Simulation summary

GGA-PBEsol gives magnesium telluride (Cmc2₁) a CBM effective mass of 0.17 mₑ.

GGA-PBEsol predicts that cuprite (cuprous oxide) (+0.5% (001) biaxial strain) has a CBM effective mass of 0.94 mₑ. In experiments on unstrained Cu2O (cuprite, Pn-3m), the electron mass is 0.99 m_e.